{"compound": "Ni2AgCu", "space_group": "#225", "method": "EAM (force field)", "average volume per atom [A^3/atom]": 13.4}
{"compound": "Ca3Co13B2", "space_group": "P6/mmm", "method": "PBE", "average volume per atom [A^3/atom]": 13.0}
{"compound": "SnC", "space_group": "#225", "method": "PBE", "average volume per atom [A^3/atom]": 13.8}
{"compound": "CoNiSi2", "space_group": "#31", "method": "GFN1-xTB (tight binding)", "average volume per atom [A^3/atom]": 12.8}
{"compound": "GaAl6NAs6", "space_group": "#8", "method": "r2SCAN", "average volume per atom [A^3/atom]": 20.5}
{"compound": "SiGeO4", "space_group": "#1", "system": "P1 order with 62% unlike pairs", "method": "PBEsol", "average volume per atom [A^3/atom]": 15.7}
{"compound": "Ba3ZrNb2O9", "space_group": "P4/mmm", "method": "SevenNet-l3i5 (machine-learned potential)", "average volume per atom [A^3/atom]": 14.7}
{"compound": "HfCoPdSi2", "space_group": "I-4m2", "method": "PBEsol", "average volume per atom [A^3/atom]": 14.2}
{"compound": "AgHZnP2O7", "space_group": "#2", "method": "MACE-MPA-0 (machine-learned potential)", "average volume per atom [A^3/atom]": 12.0}
{"compound": "Ti6GaBSb", "space_group": "P-6", "system": "+1% uniaxial strain along [0001]", "method": "PBE", "average volume per atom [A^3/atom]": 16.1}
{"compound": "Heusler Ni2MnGe", "space_group": "#225", "method": "PBE", "average volume per atom [A^3/atom]": 12.2}
{"compound": "BaSrZr2O6", "space_group": "#225", "method": "SevenNet-0 (machine-learned potential)", "average volume per atom [A^3/atom]": 15.1}
{"compound": "AgCl", "space_group": "#186", "method": "PBE", "average volume per atom [A^3/atom]": 28.5, "experiment": "AgCl (Fm-3m): volume = 21.33 Å³/atom (diffraction)"}
{"compound": "Li2Mg4CoAu", "space_group": "#166", "method": "PBEsol", "average volume per atom [A^3/atom]": 16.3}
{"compound": "TiW", "space_group": "#65", "system": "-2% biaxial strain in the (001) plane", "method": "EAM (force field)", "average volume per atom [A^3/atom]": 16.3}
{"compound": "AlB3P4", "space_group": "#44", "method": "PBE+D3(BJ)", "average volume per atom [A^3/atom]": 16.8}